{"compound": "Y2SrS3", "space_group": "P-3m1, trigonal", "system": "started as P-3m1 (form 2)", "method": "r²SCAN", "mean density of states in a window of roughly ±0.2 eV centred on E_F [states/eV per atom]": 0.321, "total energy with respect to the P-3m1 structure (form 1) [meV per atom]": -4.820}
{"compound": "NaCl-type gallium monophosphide", "method": "LDA (VWN)", "mean density of states in a window of roughly ±0.2 eV centred on E_F [states/eV per atom]": 0.534, "mean carrier speed at the Fermi energy [10⁵ m/s]": 8.363}
{"compound": "Ca2Ge3O8", "space_group": "C2/m, monoclinic", "method": "HSE", "volume [A^3/atom]": 11.7}
{"compound": "ZnHg2SeTe2", "space_group": "P3m1, trigonal", "method": "Stillinger-Weber (force field)", "volume [A^3/atom]": 29.6}
{"compound": "Pt4Sr2Si3", "space_group": "I-4m2, tetragonal", "system": "-1% biaxial strain in the (100) plane", "method": "r2SCAN-L", "calculated band gap [eV]": 0.00}
{"compound": "Al2CuAu6", "space_group": "C2/m, monoclinic", "method": "MACE-MPA-0 (machine-learned potential)", "remark": "without LO-TO splitting", "top zone-centre optical mode [cm-1]": 268}
{"compound": "arsenic monoselenide", "space_group": "P21/c, monoclinic", "system": "-2% uniaxial strain along [010]", "method": "MACE-MPA-0+D3(BJ) (machine-learned potential)", "volume [A^3/atom]": 26.9, "experimental value": "unstrained AsSe (P21/c): volume 26.63 Å³/atom (diffraction)"}
{"compound": "Ru2ScZr2Mg", "space_group": "P4mm, tetragonal", "method": "GGA-PBEsol", "mean density of states in a window of roughly ±0.4 eV centred on E_F [states/eV per atom]": 0.673, "relative energy vs. I4mm ordering [meV per atom]": -13.17}
{"compound": "Ni6HfSb", "space_group": "P4/mmm, tetragonal", "method": "r²SCAN", "a-axis lattice constant [Å]": 3.701, "lattice parameter c [Å]": 7.342, "theoretical density [g/cm^3]": 10.78, "mean nearest-neighbour (NN) spacing [Å]": 2.606}
{"compound": "Ca4SnTe5", "space_group": "I4/mmm", "system": "at 1.5 GPa", "method": "GGA-PBEsol", "remark": "doubtful", "average electron effective mass [m0]": 0.12}
{"compound": "NiFe2Hf3", "space_group": "I4/mmm, tetragonal", "method": "r²SCAN", "mean density of states in a window of roughly ±0.4 eV centred on E_F [states/eV per atom]": 0.652}
{"compound": "Nb3Bi4LiO14", "space_group": "C2/c, monoclinic", "system": "+1.5% shear strain between [001] and [010]", "method": "PET-MAD-S 1.6 (machine-learned potential)", "elastic strain energy [meV per atom]": 0.499, "shearing stress (τ) [GPa]": 0.771}